{"formula": "YSc2N3", "sg": "P-3m1, #164", "case": "uniaxial [0001] strain of +2%, laterally clamped", "xc": "PET-OMat-S+D3(BJ) (machine-learned potential)", "remark": "without LO-TO splitting", "top zone-centre optical mode [1/cm]": 612}
{"formula": "Ti2NbVO8", "sg": "Pmmm, #47", "xc": "SevenNet-0 (machine-learned potential)", "remark": "without LO-TO splitting", "top zone-centre optical mode [1/cm]": 693}
{"formula": "SnSiC2", "sg": "P-4m2", "case": "on the lattice of TiSiC2", "xc": "DFT-PBEsol", "remark": "without LO-TO splitting", "top zone-centre optical mode [1/cm]": 804}
{"formula": "CsCl-type nickel monoaluminide", "xc": "DFT (r2SCAN)", "remark": "without LO-TO splitting", "top zone-centre optical mode [1/cm]": 311}
{"formula": "rock-salt CdS", "sg": "Fm-3m", "experimental value": "CdS (F-43m): highest zone-centre phonon = 246 cm⁻¹ (film, 4.1 nm, 100 K, in situ resonant Raman)", "xc": "DFT-PBEsol", "remark": "without LO-TO splitting", "top zone-centre optical mode [1/cm]": 143}
{"formula": "zincblende beryllium sulphide", "sg": "F-43m, #216", "xc": "SCAN", "remark": "without LO-TO splitting", "top zone-centre optical mode [1/cm]": 551}
{"formula": "Ag3Cu2In", "sg": "P-6m2, #187", "xc": "PW91", "remark": "without LO-TO splitting", "top zone-centre optical mode [1/cm]": 208}
{"formula": "B2NSb", "sg": "P-6m2, #187", "xc": "rev-vdW-DF2", "remark": "without LO-TO splitting", "top zone-centre optical mode [1/cm]": 1006}